DFT results

orthorhombic TaVGe (space group Imma) (-1.6% strain applied along the [100] axis) was studied in r2SCAN, where its unit-cell parameter a equals 4.863 angstrom, its b lattice parameter equals 5.195 angstrom, its lattice constant c equals 7.069 angstrom, its ρ equals 11.33 g/cm³, its average nearest-neighbor distance equals 2.611 angstrom and its shortest Ge–neighbor distance in the first coordination shell equals 2.508 angstrom.

Within r2SCAN, tetragonal YLuCr2O8 (space group I-4m2) (ferromagnetic order) is found to have a unit-cell parameter a of 7.079 angstrom, a lattice constant c of 6.225 angstrom, a ρ of 5.278 g/cm³ and an average nearest-neighbor distance of 1.801 angstrom.

monoclinic SrAl2O4 (-0.5% (010) biaxial strain) was studied in r2SCAN, where its unit-cell parameter a equals 5.142 angstrom, its b lattice parameter equals 8.848 angstrom, its lattice constant c equals 8.410 angstrom, its ρ equals 3.575 g/cm³, its average nearest-neighbor distance equals 1.859 angstrom and its shortest O–neighbor distance in the first coordination shell equals 1.740 angstrom. In experiments on SrAl2O4 (P21), a = 8.447, b = 8.816, c = 5.163 Å (diffraction, on the paper's own axes).

Within r2SCAN, FeCuC5N6O (space group I4mm) (+0.8% biaxial strain in the (110) plane) is found to have a unit-cell parameter a of 7.106 angstrom, a lattice constant c of 10.98 angstrom, a ρ of 1.675 g/cm³, an average nearest-neighbor distance of 1.249 angstrom, a shortest Fe–neighbor distance in the first coordination shell of 1.650 angstrom and a longest Fe–neighbour distance in the first coordination sphere of 1.650 angstrom.

Within HSE06+D3, CAuClSe (space group Cmcm) is found to have a unit-cell parameter a of 4.151 angstrom, a b lattice parameter of 17.18 angstrom, a lattice constant c of 6.626 angstrom, a ρ of 4.545 g/cm³, an average nearest-neighbor distance of 1.856 angstrom and a shortest Au–neighbor distance in the first coordination shell of 1.883 angstrom.

orthorhombic SrPd2In (space group Pmma) (-2% (001) biaxial strain) was studied in r2SCAN, where its unit-cell parameter a equals 5.546 angstrom, its b lattice parameter equals 4.379 angstrom, its lattice constant c equals 7.336 angstrom, its ρ equals 7.741 g/cm³, its average nearest-neighbor distance equals 2.778 angstrom and its shortest Pd–neighbor distance in the first coordination shell equals 2.678 angstrom.

monoclinic Au8Zn2Cd (space group C2/m) was studied in r2SCAN (remark: doubtful: the k-mesh, or the interpolation on it, may be too coarse), where its unit-cell parameter a equals 14.74 angstrom, its b lattice parameter equals 4.054 angstrom and its lattice constant c equals 6.673 angstrom.

cubic Sc2RuIr (space group Fm-3m) was studied in r2SCAN, where its unit-cell parameter a equals 6.398 angstrom, its ρ equals 9.717 g/cm³ and its average nearest-neighbor distance equals 2.771 angstrom.